Simulation summary

Task: estimate the r2SCAN0 result for Zn3Be2S4Se (I-4m2, tetragonal) (+1.2% shear strain between [100] and [001]).
Answer: computed direct band gap 4.891 eV

Q: What does HSE06 hybrid DFT give for SnTiBa2O6 (Fm-3m, cubic) (at 1.5 GPa)?
A: The computed direct band gap is 4.700 eV.

Q: What does HSE06 hybrid DFT give for ordered In0.5Ga0.5N (P-4m2, tetragonal)?
A: The computed direct band gap is 1.380 eV.
Experimentally, In0.5Ga0.5N (alloy, wurtzite, P63mc) has a band gap of 1.75 eV (film, 295 K, optical absorption).

Task: estimate the r2SCAN meta-GGA result for K2NaOI (P4/mmm).
Answer: computed direct band gap 1.759 eV

Task: estimate the HSE06 hybrid DFT result for ordered In0.75Al0.25P (R3m, rhombohedral) (+2.25% shear strain between [11-20] and [0001]).
Answer: computed direct band gap 1.885 eV
As measured, In0.75Al0.25P (alloy, P63mc) has a band gap of 2.05 eV (nanostructure, 300 K, cathodoluminescence).

Q: What does DFT (PBEsol) give for VAuO3 (Cm, monoclinic)?
A: The computed direct band gap is 1.570 eV.

Q: What does HSE12s give for Cu2GeS2Te (Imm2, orthorhombic) (+1% uniaxial strain along [010])?
A: The computed direct band gap is 1.410 eV.

Q: What does HSE06 hybrid DFT give for GeSi2 (Imma) (-0.5% uniaxial strain along [010])?
A: The computed direct band gap is 1.558 eV.

Q: What does evGW@r2SCAN give for AlSiTe3 (C2/m) (+1.5% biaxial strain in the (001) plane, other dimensions held)?
A: The computed direct band gap is 2.081 eV.

Task: estimate the DSH result for IrTaHf2O8 (Cmm2, orthorhombic).
Answer: computed direct band gap 3.384 eV

Q: What does r2SCAN meta-GGA give for PoO2 (Fm-3m) (+1% biaxial strain in the (001) plane)?
A: The computed direct band gap is 3.104 eV.

Task: estimate the ωB97X result for GeO2 (Pna21, orthorhombic) (+1% uniaxial strain along [100]).
Answer: computed direct band gap 10.80 eV
Experimentally, unstrained GeO2 (rutile, P42/mnm) has an optical gap of 5.35 eV (direct-allowed transition).

Q: What does LDA+U give for VNa3O4 (P-43m, cubic)?
A: The computed direct band gap is 4.163 eV.

Q: What does DFT-LDA give for scheelite-type VScO4 (+2% biaxial strain in the (110) plane, other dimensions held)?
A: The computed direct band gap is 2.224 eV.
Measurements on unstrained VScO4 (I41/amd) find an optical gap of 3.49 eV (77 K, lowest band of the luminescence excitation spectrum).

Task: estimate the HSE06 hybrid DFT result for hexagonal ZnLiSb (P63mc, hexagonal).
Answer: computed direct band gap 1.065 eV

Task: estimate the DSH result for ordered CdS0.8Te0.2 (I-4m2, tetragonal).
Answer: computed direct band gap 1.744 eV
Experimentally, CdS0.8Te0.2 (alloy, wurtzite, P63mc) has an optical gap of 2.0 eV (film, direct allowed transition, optical transmission).

Q: What does HSE06 hybrid DFT give for IrPS (P213, cubic)?
A: The computed direct band gap is 3.438 eV.

Q: What does HSE06 hybrid DFT give for Hg4Be2TeSe5 (Cm, monoclinic) (-3% biaxial strain in the (001) plane)?
A: The computed direct band gap is 0.987 eV, the E_strained − E_unstrained is 16.66 meV per atom and the average of the two in-plane principal stresses (tension taken as positive) is -3.569 GPa.

Q: What does HSE06@PBE give for PtK2S2 (Immm, orthorhombic)?
A: The computed direct band gap is 3.078 eV.

Task: estimate the HSE06+D3(BJ) result for 3R-WS2 (R3m) (+3% biaxial strain in the (0001) plane).
Answer: computed direct band gap 1.911 eV
In experiments on unstrained WS2 (3R, R3m), the smallest direct gap is 2.06 eV (77 K, A exciton transition energy, exciton binding not added).

Task: estimate the DFT (PBEsol) result for TiHfSi2C4 (P3m1, trigonal).
Answer: computed direct band gap 1.006 eV

Q: What does HSE06 hybrid DFT give for ScGaAl2N4 (Cm)?
A: The computed direct band gap is 4.545 eV.

Task: estimate the HSE06 hybrid DFT result for KAsF6 (R-3, rhombohedral).
Answer: computed direct band gap 8.150 eV

Task: estimate the evGW0@r2SCAN result for PtSr2Se (R-3m, rhombohedral).
Answer: computed direct band gap 2.054 eV